Calculated properties

## monoclinic TaPtSe3Te (Cm, no. 8), -2.4% (100) biaxial strain
vdW-DF-cx results
energy relative to the unstrained cell: 11.25 meV/atom
mean in-plane stress, positive in tension: -3.248 GPa

## tetragonal SrLa2InN (P4/mmm, no. 123)
DFT (PBEsol) results
density of states within about 0.4 eV of the Fermi level: 0.628 states/eV per atom

## hexagonal TaPtGa (P6_3/mmc, no. 194)
DFT (PBEsol) results
calculated band gap: 0.0 eV

## orthorhombic CaTe (calcium monotelluride) (Pmmn, no. 59)
hybrid DFT (HSE06) results
calculated smallest direct gap: 3.747 eV

## orthorhombic RuRhPtAl3 (Amm2, no. 38), +1.5% (001) biaxial strain
PET-OMAD-S (machine-learned potential) results
volume: 14 Å³ per atom

## CsYIn2I4Br2 (P1), +2% uniaxial strain along [001]
DFT (r2SCAN) results
remark: doubtful: this method may have relaxed the cell to another structure than the given one
mean electronic relative permittivity: 3.848

## hexagonal RbY2InS4 (P-6m2, no. 187)
DFT (r2SCAN) results
volume: 27 Å³ per atom

## tetragonal CoNi5 (P4/mmm, no. 123), +1.6% [110] uniaxial strain
DFT (PBEsol) results
lowest optical phonon at the zone centre (negative if imaginary): 112.1 cm⁻¹

## Pb3Hg2SSe4 (R3m), on the lattice of Cd3Hg2SSe4
hybrid DFT (HSE06) results
calculated band gap: 0.4 eV

## monoclinic SrGeP2O8 (C2/m, no. 12)
DFT (r2SCAN) results
volume: 12 Å³ per atom
expt.: SrGeP2O8 (C2/c): volume 12.17 Å³/atom (293 K, diffraction)

## rhombohedral ThOsH6 (R-3m, no. 166), +2% (10-10) biaxial strain
MS-B86bl results
volume: 9 Å³ per atom

## Mg4HgS2Se3 (R3m), +3.6% shear strain between [11-20] and [0001]
DFT (r2SCAN) results
energy relative to the unstrained cell: 1.579 meV/atom
shear stress: 0.554 GPa

## trigonal CsKZrF6 (P312, no. 149)
DFT (PBEsol) results
elastic Debye temperature: 175.0 K

## orthorhombic ordered BaSe0.25S0.5Te0.25 (Pmmm, no. 47)
hybrid DFT (HSE06) results
remark: without LO-TO splitting
top optical phonon: 196 cm⁻¹

## tetragonal Li4TiS4 (I-42m, no. 121)
DFT (r2SCAN) results
lowest optical phonon at the zone centre (negative if imaginary): 118.6 cm⁻¹

## cubic RbCsHgTe (F-43m, no. 216)
AM05 results
volume: 41 Å³ per atom

## CaRuPb2O6 (R-3)
SevenNet-l3i5 (machine-learned potential) results
elastic constant C44: 35.25 GPa
Poisson's ratio (Hill average): 0.328
longitudinal speed of sound in a polycrystal: 4.440 km/s
transverse speed of sound in a polycrystal: 2.245 km/s
elastic Debye temperature: 307.6 K

## trigonal Ti3Sn2S5Se5 (P3m1, no. 156), constrained to the Hf3Sn2S5Se5 lattice
r²SCAN+D3(BJ) results
lowest optical phonon at the zone centre (negative if imaginary): -66.51 cm⁻¹

## tetragonal Ca6AgAuAl4 (I4/mmm, no. 139)
DFT (r2SCAN) results
lowest optical phonon at the zone centre (negative if imaginary): -40.49 cm⁻¹

## cubic ceric oxide, +0.5% (111) biaxial strain
LDA (VWN) results
calculated band gap: 1.9 eV
expt.: unstrained CeO2 (cubic, Fm-3m): band gap 3.2 eV

## cubic Mg3Co4Si4 (I-43m, no. 217)
DFT (r2SCAN) results
volume: 15 Å³ per atom

## triclinic CuAgCdGeS2Te2 (P1, no. 1)
DFT (PBEsol) results
bulk modulus: 58 GPa

## tetragonal Ca2LaInN (P4/mmm, no. 123)
hybrid DFT (HSE06) results
remark: without LO-TO splitting
top optical phonon: 235 cm⁻¹

## tetragonal La2NiP2 (I4/mmm, no. 139), +3% biaxial strain parallel to (100), zero out-of-plane strain
DFT (PBEsol) results
lowest optical phonon at the zone centre (negative if imaginary): 58.99 cm⁻¹

## tetragonal Hf2ZrCuN (P4/mmm, no. 123)
r²SCAN-L results
density of states within about 0.2 eV of the Fermi level: 0.453 states/eV per atom

## La3MgN (P4/mmm)
PET-OMat-S (machine-learned potential) results
volume: 27 Å³ per atom

## cubic HfCu4Au (F-43m, no. 216), constrained to the HfNi4Au lattice
DFT (r2SCAN) results
mean distance to the nearest neighbour: 2.521 Å
mean distance from the Cu site to its 6 nearest neighbours: 2.386 Å

## monoclinic Zr3Ir6Fe2Co (C2/m, no. 12)
hybrid DFT (HSE06) results
remark: doubtful: the cell isn't fully relaxed
density of states within about 0.4 eV of the Fermi level: 0.287 states/eV per atom
spin polarisation near the Fermi level: -57.22 %
largest spin moment on one atom: 3.588 μB
energy of mixing from ZrIr2Co and ZrIr2Fe in the P4/mmm structure: -93.84 meV/atom

## triclinic BaSr2Pb3Se5S (P1, no. 1)
DFT (PBEsol) results
longitudinal speed of sound in a polycrystal: 3.636 km/s
transverse speed of sound in a polycrystal: 2.041 km/s
elastic Debye temperature: 218.5 K

## MgSnP2 (I-42d)
hybrid DFT (HSE06) results
highest zone-centre vibration of the computed cell: 367.4 cm⁻¹

## cubic PtSn (P2_13, no. 198), constrained to the RhSn lattice
HISS results
density of states within about 0.4 eV of the Fermi level: 0.274 states/eV per atom

## tetragonal zirconium(IV) oxide, +1% [001] uniaxial strain
DFT (r2SCAN) results
volume: 11 Å³ per atom
expt.: unstrained ZrO2 (P42/nmc): volume 11.16 Å³/atom (diffraction)